Q: What does PBE give for O-site N (next to 5 Mg and 1 Zn) in ordered Mg₀.₇₅Zn₀.₂₅O [C2/m] (N doping level: 12.5%)?
A: The unit cell dimension a is 10.12 Å, the b is 3.052 Å, the c lattice constant is 5.200 Å, the mean dopant-site bond length (CN = 6) is 2.145 Å and the atomic volume change ΔΩ/Ω_0 is 1.313 %.

Task: estimate the PBEsol result for Sn2SiGe5 [P3m1] (remark: doubtful: it includes the strain energy of another functional's geometry).
Answer: ΔE_mix vs. P3m1 SnGe₃ and P3m1 SnSi₃ 3.021 meV per atom

Q: What does LDA give for the rock-salt nickel hydride (110) surface (slab thickness = 3.9 Å)?
A: The electron work function is 4.3 eV.

Task: estimate the SevenNet-0 (machine-learned potential) result for rock-salt hafnium nitride.
Answer: average volume per atom 12 A^3/atom
When it is measured, the volume is 11.53 Å³/atom (diffraction).

Task: estimate the PBE+D3(BJ) result for B₄P₃N [P6₃mc].
Answer: electron band mass 0.39 m₀

Q: What does SevenNet-l3i5+D3(BJ) (machine-learned potential) give for InAlGa2As3Sb [Cm]?
A: The longitudinal wave speed c_L in a polycrystal is 4.224 km s⁻¹, the isotropic aggregate V_S is 2.180 km s⁻¹ and the Debye characteristic temperature from elastic data is 245.6 K.

Q: What does PBE give for Sb₃As₅ [R3m]?
A: The Hill-averaged shear modulus G_H is 24.23 GPa, the E_VRH is 59.88 GPa, the highest phonon frequency at q = 0 for the cell used in the calculation is 211.9 cm⁻¹ and the alloy formation energy referenced to the R3̄m phases of antimony and arsenic is 5.190 meV per atom.

Q: What does MS2 give for an ultrathin sheet of P (phosphorus)?
A: The ionisation energy is 6.5 eV.

Q: What does LDA give for the MnCoP (010) surface [Pnma] (slab thickness = 3.4 Å)?
A: The density of states within about 0.2 eV of the Fermi energy is 0.862 states/eV per atom, the electron spin polarization in an energy window around E_F is -17.40 % and the maximum local spin moment is 3.027 μ_B.

Task: estimate the SevenNet-0 (machine-learned potential) result for ordered MoGe₀.₅Si₁.₅ [Amm2].
Answer: Hill-averaged shear modulus G_H 52.79 GPa, E_VRH 145.2 GPa and ν_VRH 0.375

Q: What does PBEsol+D3(BJ) give for a neutral S interstitial in MgZn₂S₃ [P3m1] (24-atom supercell)?
A: The computed maximum gap around the Fermi energy is 1.948 eV and the computed ε(lowest unoccupied) − ε(highest occupied) is 1.948 eV.

Task: estimate the PBE+D3(BJ) result for W2MoS6 [Cm].
Answer: unit cell dimension a 12.18 Å, b 3.156 Å, c lattice constant 9.452 Å, crystal density 6.994 g/cm³, mean nearest-neighbour distance 2.403 Å and cell angle beta (conventional cell) 120.9 deg